Compound  Symmetry  System  Functional  Cell volume per atom [Å3/atom]  observed
YSc3Al3N7  R3m  -  PBEsol  10.4  -
rock-salt ZrN  Fm-3m  (001) plane strained biaxially by -3%  SCAN  11.5  unstrained ZrN (Fm-3m): volume = 11.99 Å³/atom (diffraction)
Cd3ZnSSe3  R3m  -  PBE  27.1  -
Pb4SeTe3  P3m1  -  PBE  42.3  -